In experiments on unstrained CoO (Fm-3m), the volume is 9.65 Å³/atom (diffraction). GGA-PBEsol predicts that rock-salt cobaltous oxide (space group Fm-3m) (-0.8% (110) biaxial strain) (remark: not the ground state) has an atomic volume of 9 Å3/atom.

r²SCAN predicts that Ag2Ga2ScSr (space group P-3m1) (under uniaxial strain of +1.5% in the [0001] direction) has an atomic volume of 22 Å3/atom.

HSE predicts that CdHgMgS4Zn (space group Cm) has an atomic volume of 23 Å3/atom.

PET-OMat-S (machine-learned potential) predicts that ISbSr2 (space group R-3m) has an atomic volume of 41 Å3/atom.